With B3LYP, we obtain for rhombohedral tetraboron carbide an ε_inf of 7.10.
With rev-vdW-DF2, we obtain for CdCuO₆Se₂ (space group #14) a spin magnetic moment of Cu of 0.59 μ_B.
When ZrB2 (P6/mmm) is measured, a = 3.167, c = 3.531 Å (AlB2-type hexagonal (C32), ceramic, X-ray diffraction). With r²SCAN, we obtain for AlB2-type zirconium boride a unit-cell edge length c of 3.548 angstrom.
Experimentally, SiAs2 (Pa-3) has a = 6.023 Å (diffraction). With r2SCAN+D3, we obtain for pyrite-type silicon diarsenide a lattice parameter a of 6.015 angstrom.
Experiment gives CuCl (F-43m) an electronic permittivity of 3.57 (square of refractive index). With PBE0, we obtain for nantokite (copper monochloride) an ε_inf of 3.63.
Calculations on GdIn3 (space group Pm-3m) with RPBE (remark: in its own antiferromagnetic order) yield a magnetization M of 0.00 μB per atom.
Experiment gives FeSi (P213) a band gap of 0.05 eV (B20, at low temperature, approximate). With r2SCAN+DMFT at 600 K with a fixed double counting, paramagnetic, we obtain for naquite (iron monosilicide) (on the r2SCAN structure) a computed electronic band gap of 0.00 eV.
Experiment gives CuCrO2 (R-3m) a = 2.973, c = 17.086 Å (delafossite 3R, ceramic, 300 K, hexagonal setting, powder XRD). Calculations on mcconnellite (copper(I) chromite) with LAK yield a lattice parameter a of 3.030 angstrom and a unit-cell edge length c of 17.208 angstrom.
When SnS2 (P-3m1) is measured, a = 3.638, c = 5.88 Å (hexagonal). Calculations on 2H-SnS2 (space group P-3m1) with HSEsol yield a lattice parameter a of 3.634 angstrom and a unit-cell edge length c of 6.216 angstrom.
Calculations on Heusler GaNi₂Ti (space group #225) with PBE0 yield a spin magnetic moment of Ni of 0.22 μ_B and a spin magnetic moment of Ti of 0.19 μ_B.
Experimentally, Ga2GeNa2S6 (Fdd2) has a volume of 23.31 Å³/atom (293 K, diffraction). With GGA-PBE, we obtain for Ga₂GeNa₂S₆ (space group #43) an atomic volume of 24.6 Å³/atom.
With r2SCAN+D4, we obtain for Ba₆Ge₂₅ (space group #213) an atomic volume of 25.1 Å³/atom.
Calculations on scheelite-type zirconium orthogermanate with vdW-DF-cx yield a shear modulus (isotropic average) of 92.6 GPa, an E (polycrystalline average) of 244 GPa, an isotropic Poisson ratio ν of 0.317, an elastic tensor component C11 of 404 GPa, an elastic tensor component C12 of 173 GPa and an elastic tensor component C13 of 136 GPa.
Calculations on Cs₂O₁₂TeW₃ (space group #173) with rev-vdW-DF2 yield a ΔH_f of -2.16 eV atom⁻¹.
Experiment gives RbClO3 (R3m) a = 6.089, c = 8.174 Å. With rev-vdW-DF2, we obtain for RbClO3 (space group R3m) a lattice parameter a of 6.054 angstrom and a unit-cell edge length c of 8.129 angstrom.
As measured, Rb2O (Fm-3m) has a formation enthalpy of -339 kJ/mol (298 K, Kubaschewski thermochemical tables). Calculations on antifluorite Rb2O (space group Fm-3m) with BEEF-vdW, with its ensemble's spread yield a ΔH_f of -0.95 eV atom⁻¹.